- OsGaAl (Fdd2): PBE theoretical direct gap E_g^dir 1.01 eV
- PbSb2Te4 (R-3m): HSE06 theoretical direct gap E_g^dir 0.81 eV
- LiYSF2 (Cmcm): r2SCAN theoretical direct gap E_g^dir 2.50 eV
- LiLuO2 (I41/amd): HSE06 theoretical direct gap E_g^dir 5.89 eV
- BaCrO3(TeO3) (P21): r²SCAN+U theoretical direct gap E_g^dir 2.82 eV
- Cs2ZnNiO4 (I-4): r²SCAN+U theoretical direct gap E_g^dir 0.21 eV
- Na4CuNiS4 (I222): r2SCAN theoretical direct gap E_g^dir 0.61 eV
- CsAgSiAs2 (Cmme): r2SCAN theoretical direct gap E_g^dir 0.90 eV
- (C2H7N)(C2N2S4) (P1): r²SCAN+D4 theoretical direct gap E_g^dir 2.64 eV
- tetragonal CsAgCl2: HSEsol theoretical direct gap E_g^dir 3.95 eV, mass per unit volume 4.25 g/cm³, ΔE vs. competing phases -7 meV/atom
- RbC2N3 (R3), NM calculation: r2SCAN theoretical direct gap E_g^dir 2.82 eV
- chalcopyrite-type CuInTe2: HSE06+D3 theoretical direct gap E_g^dir 1.21 eV, mass per unit volume 6.21 g/cm³, ΔE vs. competing phases -36 meV/atom [observed: band gap 0.95 eV, density 6.1 g/cm³ (chalcopyrite)]
- MnTiBr5 (C2221): r²SCAN+U+rVV10 theoretical direct gap E_g^dir 1.39 eV
- Li2MgTiO4 (P2/c): HSE06 theoretical direct gap E_g^dir 4.99 eV
- Ra3MoO6 (C2/m): HSE06 theoretical direct gap E_g^dir 3.62 eV
- TlInSeS (P63mc): HSE06 theoretical direct gap E_g^dir 1.59 eV
- LiFe2TaO6 (Fdd2): r²SCAN+U theoretical direct gap E_g^dir 2.01 eV
- ClF2 (P-1): HSE06 theoretical direct gap E_g^dir 4.35 eV
- ordered Hg0.5Cd0.5Te (P212121): HSE06 theoretical direct gap E_g^dir 1.26 eV
- As2Te2S (C2): HSE06 theoretical direct gap E_g^dir 0.54 eV
- Cu4FeCr3O8 (R-3m): r²SCAN+U theoretical direct gap E_g^dir 1.42 eV
- NaBiPd2F8 (I422): HSE06 theoretical direct gap E_g^dir 3.30 eV
- LiBaP7 (P-1): HSE06 theoretical direct gap E_g^dir 2.72 eV
- Lu4Hf3N4S6 (Pm): HSE06 theoretical direct gap E_g^dir 1.95 eV, mass per unit volume 7.88 g/cm³